Computed values

compound & symmetry & case & lab value & theory & remark & result \\
\hline
HfAuN & No. 139 & (100) surface, 3.9 Å slab & - & hybrid DFT (HSE06) & doubtful: this k-mesh is coarse for a metal & ionization potential 5.00 eV \\
W2Cr & I4/mmm & (101) surface, 11.6 Å film & - & HSEsol & - & work function Φ 3.76 eV \\
Hf$_2$Pt$_2$GaBi & No. 122 & - & - & DFT-PBEsol & - & electron band mass 0.69 m0 \\
Cu$_3$NiO$_4$ & No. 69 & - & - & DFT (r2SCAN) & - & total magnetic moment per atom 0.35 μB/atom \\
HfZr$_2$Cr$_2$N$_5$ & No. 12 & neutral V$_{Zr}$, supercell of 30 atoms & - & DFT-PBEsol & - & average outward displacement of the defect's nearest neighbors 0.075 Å; maximum host-atom displacement Δr$_{max}$ 0.246 Å \\
Mg$_4$IrPtIn$_2$ & No. 187 & - & - & hybrid DFT (HSE06) & - & density of states within about 0.2 eV of the Fermi energy 0.431 states/eV per atom \\
Mo2Se3Te & Pm & - & - & r²SCAN+D3(BJ) & - & a-axis length 6.095 Å; b-axis length 3.318 Å; length of lattice vector c 6.623 Å; density ρ 6.898 g cm⁻³; average nearest-neighbour interatomic distance 2.563 Å; angle β between the conventional lattice vectors a and c 90.24 ° \\
Rh$_2$In$_3$ & - & (0001) thin film, ~11 Å thick, outermost In replaced by Ga & - & DFT (r2SCAN) & - & density of states within about 0.2 eV of the Fermi energy 0.479 states/eV per atom \\
TiPtGa & No. 194 & - & - & r²SCAN+rVV10 & doubtful: it includes the strain energy of another functional's geometry & formation energy per atom -0.91 eV atom⁻¹ \\
anorpiment (As$_2$S$_3$) & - & Zn$_{As}$ (site 1 of 4), 1/16 substitution & - & rVV10 & - & ΔE$_{sub}$ 0.33 eV \\
Pd$_8$Au$_3$ & No. 12 & - & - & MACE-MPA-0 (machine-learned potential) & - & cell volume per atom 16.2 Å³ per atom \\
Mg2Co3Ga & R-3m & - & - & DFT (r2SCAN) & - & density of states within about 0.4 eV of the Fermi energy 0.441 states/eV per atom; spin polarization near the Fermi level -26.57 %; largest on-site spin moment 1.612 μ_B \\
Pu4As3P & Pm-3m & Sb substituting for P, 1 in 4 & - & DFT-PBEsol & - & density of states within about 0.4 eV of the Fermi energy 3.074 states/eV per atom; spin polarization near the Fermi level 96.51 %; total magnetization of the cell 79.67 μ_B; largest on-site spin moment 4.662 μ_B \\
La$_2$Pd$_6$B & No. 164 & (0001) surface, 15.9 Å slab & - & DFT (r2SCAN) & - & work function Φ 3.79 eV \\
β-H$_3$Fe$_2$O$_3$Cl & - & - & - & DFT-PBEsol & - & density of states within about 0.4 eV of the Fermi energy 0.531 states/eV per atom; spin polarization near the Fermi level -97.80 %; largest on-site spin moment 3.604 μ_B \\
Ag$_2$Cu$_7$ & No. 148 & (11$\bar{2}$0) surface, 4.6 Å slab & - & hybrid DFT (HSE06) & doubtful: the k-mesh, or the interpolation on it, may be too coarse & work function Φ 4.31 eV \\
MgY$_4$Ag$_5$ & No. 123 & neutral V$_{Ag}$ (site 1 of 3), 40-atom supercell, elemental reference states & - & DFT-PBEsol & - & E$_{form}$ 1.51 eV \\
Cd$_5$SeTe$_4$ & No. 119 & P$_{Te}$ (site 2 of 2), 1/12 substitution & - & SOGGA & doubtful: it includes the strain energy of another functional's geometry & ΔE$_{sub}$ 1.55 eV \\
PbSi$_2$C$_3$ & No. 156 & Ga$_{Si}$ (site 1 of 4), 1/12 substitution & - & DFT (r2SCAN) & - & R at 589 nm 27.37 %; index of refraction at 589 nm 3.131; extinction coefficient at 589 nm 0.423; index of refraction at 193 nm 3.160; extinction coefficient at 193 nm 2.341 \\
Sn$_3$Ge$_3$Si$_8$ & No. 1 & neutral Sn$_{i}$, supercell of 42 atoms & - & DFT (r2SCAN) & - & density of states within about 0.4 eV of the Fermi energy 0.099 states/eV per atom \\
ZnNi$_2$Se$_4$ & No. 141 & In$_{Zn}$, 1/4 substitution & - & OFR2 & - & density of states within about 0.4 eV of the Fermi energy 0.639 states/eV per atom \\
FeRh$_5$Ga$_4$ & No. 123 & (110) surface, 8.4 Å slab & - & DFT (r2SCAN) & - & average nearest-neighbour interatomic distance 2.541 Å; separation of the film's two opposite outermost atomic planes 6.728 Å; minimum interatomic distance 2.490 Å \\
Zn$_2$TaN$_3$ & No. 12 & - & Zn2TaN3 (alloy, P63mc): band gap 2.4 eV (film, UV-Vis absorption) & vdW-DF-C09 & - & calculated E$_{gap}$ 1.02 eV \\
Ba$_2$Fe$_2$OSe$_2$F$_2$ & No. 139 & neutral Fe$_{i}$, 36-atom supercell, elemental reference states & - & optPBE-vdW & doubtful: it includes the strain energy of another functional's geometry & E$_{form}$ 3.84 eV \\
Cu$_2$InAlSe$_4$ & No. 121 & Cd$_{In}$, 1/4 substitution & - & hybrid DFT (HSE06) & doubtful: it includes the strain energy of another functional's geometry & ΔE$_{sub}$ 0.87 eV \\
FePt2Ni & P4/mmm & Cd substituting for Ni, 25% Cd & - & LAK & - & density of states within about 0.4 eV of the Fermi energy 0.564 states/eV per atom; spin polarization near the Fermi level -59.28 %; total magnetization of the cell 19.78 μ_B; largest on-site spin moment 3.507 μ_B \\
PbO & No. 87 & Li$_{Pb}$, 1/12 substitution & - & r²SCAN+rVV10 & - & ΔE$_{sub}$ -0.27 eV \\
Nb$_2$IrPdSi$_2$ & No. 26 & - & - & DFT (r2SCAN) & - & a-axis length 3.780 Å; b-axis length 7.355 Å; length of lattice vector c 6.433 Å; density ρ 10.04 g cm⁻³; average nearest-neighbour interatomic distance 2.493 Å; minimum interatomic distance 2.390 Å \\
Ag$_5$In$_4$ & No. 2 & neutral V$_{In}$ (next to 9 Ag and 3 In), 36-atom cell, In-rich growth conditions & - & DFT (r2SCAN) & - & E$_{form}$ 0.50 eV \\
CoPt$_2$Al$_4$ & No. 166 & (0001) surface, 13.5 Å slab & - & DFT (r2SCAN) & - & density of states within about 0.2 eV of the Fermi energy 0.147 states/eV per atom \\
AuCuIn$_4$ & No. 123 & (101) surface, 3.7 Å slab & - & WC & doubtful: it includes the strain energy of another functional's geometry & surface formation energy 0.74 J/m² \\
YbAu2Si2 & I4/mmm & (100) surface, 10.6 Å film & - & DFT (r2SCAN) & - & work function Φ 4.40 eV \\